Simulation summary

Formula; Symmetry; Functional; Isotropic shear modulus [GPa]; Polycrystalline elastic modulus E [GPa]; Poisson's ratio of a randomly oriented polycrystal; Elastic stiffness coefficient c11 [GPa]; Elastic stiffness coefficient c12 [GPa]; Elastic stiffness coefficient c13 [GPa]; experimental value
L12 Pt₃Co; -; r2SCAN+rVV10; 102; 270; 0.323; 355; 205; 205; C11 = 297 GPa (L12 ordered (Cu3Au type), single crystal, 300 K, inelastic neutron scattering)
wulfenite (PbMoO4); I41/a; rVV10; 26.7; 71.6; 0.340; 111; 68.8; 54.7; shear modulus = 25 GPa (wulfenite, single crystal, 298 K, isotropic average), Young's modulus = 66 GPa, Poisson's ratio = 0.35, C11 = 109.2 GPa (experiment of Coquin 1971), C12 = 63 GPa (wulfenite, single crystal, 298 K), C13 = 52 GPa (single crystal)
Mn₂Al₃Si₃O₁₄H₃; P2₁/m; r2SCAN+U; 84.0; 211; 0.255; 230; 93.4; 85.3; -
alpha-Al₂O₃; R-3c; LAK; 170; 418; 0.231; 510; 161; 118; shear modulus = 145 GPa (α, sapphire, single crystal), Young's modulus = 400 GPa (corundum), Poisson's ratio = 0.26 (hexagonal, ceramic), C11 = 496 GPa (α, single crystal), C12 = 164 GPa (trigonal, single crystal, 298 K, adiabatic), C13 = 114 GPa (sapphire, single crystal)